DFT results

* CuLiNa2Te2 (R3m): r2SCAN ΔHf -0.77 eV/atom
* BrCoI3K2 (P21): r²SCAN+U ΔHf -1.19 eV/atom
* BFS (R3m): rev-vdW-DF2 ΔHf -1.52 eV/atom
* Br4Li2V (Cmmm): r²SCAN+U+rVV10 ΔHf -1.51 eV/atom
* Ac2CrH6 (Fm-3m): r2SCAN ΔHf -0.45 eV/atom
* HgRb2Te2 (Ibam): PBE ΔHf -0.77 eV/atom
* N4SnSr2Zn2 (R-3m): r2SCAN ΔHf -0.41 eV/atom
* LiPSr (P63/mmc): r2SCAN ΔHf -1.16 eV/atom
* CrIr (P4/mmm): PBE ΔHf 0.05 eV/atom
* MgSiF6 (P312): r²SCAN0 ΔHf -3.62 eV/atom
* N4SU3 (R-3m): r2SCAN ΔHf -1.77 eV/atom
* In15Nb2S3 (P-6m2): r2SCAN ΔHf -0.33 eV/atom
* CaSn2As2 (R-3m): r²SCAN+rVV10 ΔHf -0.63 eV/atom
* FeGa2Se4 (P-42m): r²SCAN+rVV10 ΔHf -0.60 eV/atom
* NaLiTa2S4 (Pnnm): r2SCAN ΔHf -1.39 eV/atom
* ε-FeHO2 (Pmn21): r²SCAN+U+rVV10 ΔHf -1.49 eV/atom; vs measured: Fe2O3(H2O) (phase not stated): formation enthalpy -267.2 kcal/mol (298 K)
* trigonal F6GeRb2: r2SCAN ΔHf -3.01 eV/atom
* B4CoLu (Cmcm): r2SCAN ΔHf -0.58 eV/atom
* BCuPbS3 (C2/m): r2SCAN ΔHf -0.48 eV/atom
* BeMgO8S2 (C2): r2SCAN ΔHf -2.01 eV/atom
* F4KMn (P2/c): r²SCAN+rVV10 ΔHf -2.98 eV/atom
* RhBeAl (Pnma): r2SCAN ΔHf -0.62 eV/atom
* BaMg2Sb2 (I4/mmm): HSEsol ΔHf -0.89 eV/atom
* GaNi (P213): r²SCAN+rVV10 ΔHf -0.41 eV/atom; vs measured: GaNi (Pm-3m): formation enthalpy -89.7 kJ/mol (give or take 0.02, by high-temperature direct synthesis calorimetry)